DFT results

When half-Heusler TaFeSb is calculated with DFT-PBEsol, the hole effective mass (harmonic mean over directions) is 0.927 m_0, the shear modulus (VRH average) is 95.72 GPa, the Young's modulus (Voigt–Reuss–Hill average) is 246.4 GPa, the elastic modulus C11 is 356.9 GPa and the elastic modulus C12 is 111.0 GPa. When KNa₂CuO₂ (I4mm) (at 8 GPa) is calculated with DFT (r2SCAN), the relative change in volume ΔV/V_0 is -14.85 %. When Heusler TiNi₂Ga (Fm-3m) is calculated with PET-OMAD-S (machine-learned potential) (remark: without LO-TO splitting), the highest phonon wavenumber at q = 0 (without LO–TO splitting) is 250 1/cm. We ran DFT-PBEsol on LiMgPdSb (F-43m) and found that its volumetric mass density is 6.358 g/cm^3, its nearest-neighbor distance averaged over all atoms is 2.802 angstrom, its cell length a is 6.471 angstrom and its mean distance between the antimony site and the 8 closest atoms is 2.802 angstrom. Experiment gives unstrained ZrAs (P63/mmc) a volume of 20.16 Å³/atom (diffraction). When TiP-type ZrAs (P6₃/mmc) (+1.2% biaxial strain in the (0001) plane) is calculated with DFT (r2SCAN), the V/N is 20.8 Å³ per atom. When ordered W₀.₅Mo₀.₅Ge₀.₅Si₀.₅ (P3m1) is calculated with DFT (r2SCAN), the enthalpy of formation is -0.03 eV per atom. When NaPCO (R3m) is calculated with DFT-PBEsol, the enthalpy of formation is -0.46 eV per atom. In experiments on unstrained CdF2 (Fm-3m), the electron mass is 0.4 m_e. When fluorite CdF₂ (+2.4% biaxial strain in the (001) plane, other dimensions held) is calculated with DFT (r2SCAN), the electron band mass is 0.40 m_0.